crystal	symmetry	case	theory	remark	computed band gap [eV]	experiment
Zn6Pt3Sr2	-	(10-10)-oriented slab, about 13 Å thick (on the ordered crystal's own axes), with Au for the outermost Pt	HSE06 hybrid DFT	-	0.00	-
Hf2Zr2VN5	C2/m	(100) surface, 13.7 Å film	HISS	-	0.00	-
scheelite-type strontium chromate	-	(001) surface, 12.3 Å film	MS1	-	2.81	bulk SrCrO4 (P21/c): band gap = 2.44 eV (powder, UV-visible diffuse reflectance)
NiCo2Rh	P4mm, tetragonal	(110) surface, 5.4 Å film	r2SCAN meta-GGA	-	0.00	-
TaTi2Ge2	P4/mbm, tetragonal	-	HSE06 hybrid DFT	-	0.00	-
BiCaO2I	Cmcm, orthorhombic	(110) surface, 10.5 Å film	HSE06 hybrid DFT	-	4.07	-
PtScGe	Pnma, orthorhombic	(001) surface, 11.1 Å film	HSE03	-	0.00	-
Mg2PbGe3Sn2Se8	C2/m, monoclinic	-	r2SCAN meta-GGA	doubtful: the gap is so narrow that the bands may be crossed or inverted	0.08	-
BaSrCa2Sn2	Pmn21	-	vdW-DF3-opt1	-	0.33	-
BiCu	Pmma, orthorhombic	2D sheet, 2 layers	HSE06+D3(BJ)	-	0.00	bulk BiCu (phase not stated): band gap = 0 eV (a metal, no gap)
Cu2La4O	I4/mmm, tetragonal	(100) surface, 7.4 Å film	r2SCAN+rVV10	-	0.00	-
BaCaAs2	P-62m	-	DFT-LDA	-	0.00	-
PtRu2Co4Nb5	Imm2, orthorhombic	-	HISS	-	0.00	-
PtCu3Zn	C2/m	-	HSE06 hybrid DFT	-	0.00	-
Pt2Co	I41/amd, tetragonal	(001) surface, 11.4 Å film	r2SCAN+rVV10	-	0.00	-
scandium monoxide	R-3m, rhombohedral	-	sX-LDA	-	0.00	-